Formula, Space group, System, Theory, Remark, Result, experiment
WMoS2Se2, Pm, +2% biaxial strain in the (001) plane, GFN1-xTB (tight binding), -, volume per atom 18.9 Å^3/atom, -
tetragonal YTaO4, P-4m2, -, rev-vdW-DF2, -, formation energy from the elements -3.29 eV per atom, "YTaO4 (M' monoclinic, P2/c): formation enthalpy -2067 kJ/mol (powder, 298 K, oxide melt solution calorimetry with literature oxide enthalpies)"
NbWCN, Pmm2, -3% biaxial strain in the (010) plane, rev-vdW-DF2, -, density of states within about 0.2 eV of the Fermi energy 0.120 states/eV per atom; total energy per atom referenced to zero strain 50.47 meV per atom; mean biaxial stress (tension positive) -25.60 GPa, -
orthorhombic WCr2B3, Amm2, +2% biaxial strain in the (001) plane, r2SCAN, -, density of states within about 0.4 eV of the Fermi energy 0.595 states/eV per atom, -
cubic CaF2, Fm-3m, -, vdW-DF, -, volume per atom 14.3 Å^3/atom, volume 13.58 Å³/atom (diffraction)
CdSn2ZnO4, P4mm, at 3 GPa, HSE06@PBE, -, calculated minimum direct band gap 1.629 eV, -
orthorhombic MgCdSSe, Pmm2, on the lattice of MgZnSSe, PBE, -, mean nearest-neighbour (NN) spacing 2.431 Å; ⟨d⟩ from the Cd site to its 4 NNs 2.527 Å, -
tetragonal ordered AlAs0.5P0.5, P-4m2, -, PBEsol, -, volume per atom 22.0 Å^3/atom, -
trigonal ordered In0.5Al0.5Sb, P3m1, -0.5% biaxial strain in the (0001) plane, RPBE, -, volume per atom 34.1 Å^3/atom, -
Ga2AlN3, P3m1, at 12 GPa, PW91, -, conduction-band effective mass 0.26 m_e, -
rhombohedral Mg2SnSiO6, R3, "+3.6% uniaxial strain along [0001], other dimensions held", rigid-ion Morse (force field), -, total energy per atom referenced to zero strain 9.848 meV per atom; σ_uniaxial (tensile > 0) 8.174 GPa, -
rhombohedral LuAl3O6, R3, -, HSE06@PBE, -, calculated minimum direct band gap 7.071 eV, -
hexagonal CaCo2Zn9, P6/mmm, -, PBEsol, -, cell length a 8.334 Å; lattice constant c 2.912 Å; density 7.077 g cm⁻³; mean nearest-neighbour (NN) spacing 2.504 Å; d_min(Zn–first shell) 2.406 Å; longest Zn bond length in the first coordination shell 3.117 Å, -
rhombohedral Au4GaPb, R3, -, PBEsol, -, formation energy from the elements -0.01 eV per atom, -
rhombohedral ordered Sn0.25Si0.75, R-3m, -, MACE-MPA-0 (machine-learned potential), -, Hill-averaged shear modulus G_H 30.63 GPa; Young's modulus (Voigt–Reuss–Hill average) 80.38 GPa; second-order elastic constant C11 120.4 GPa; second-order elastic constant C12 60.27 GPa; second-order elastic constant C13 42.42 GPa; second-order elastic constant C33 113.3 GPa, -
cubic AlP, -, -, GFN1-xTB (tight binding), -, K_0 69 GPa, bulk modulus 95 GPa
PbF2, Fm-3m, -, rSCAN, -, volume per atom 17.0 Å^3/atom, volume 17.38 Å³/atom (diffraction)
CdHgS2, P3m1, "-3.6% biaxial strain in the (10-10) plane, other dimensions held", HSE06@PBE, -, calculated minimum direct band gap 1.263 eV, -
orthorhombic HgGa2S4, Ama2, -, r2SCAN, -, volume per atom 23.0 Å^3/atom, HgGa2S4 (I-4): volume 22.21 Å³/atom (diffraction)
Mo2SeTe3, P3m1, -, LDA, -, volume per atom 22.5 Å^3/atom, -
wurtzite LiF, -, -2% biaxial strain in the (11-20) plane, PBEsol, -, strain along the (11-20) plane normal 2.381 %, -
CdZnSSe, P3m1, +3.6% uniaxial strain along [0001], Stillinger-Weber (force field), -, volume per atom 24.0 Å^3/atom, -
Sn4Se4TeS3, -, sheet, PBEsol, -, electron affinity (EA) 5.29 eV, -
FeGa2Te4, P-42m, -, SevenNet-0 (machine-learned potential), not the ground state, Hill-averaged shear modulus G_H 10.72 GPa; Young's modulus (Voigt–Reuss–Hill average) 28.17 GPa; second-order elastic constant C11 35.51 GPa; second-order elastic constant C12 18.79 GPa; second-order elastic constant C13 20.34 GPa; second-order elastic constant C33 36.94 GPa, -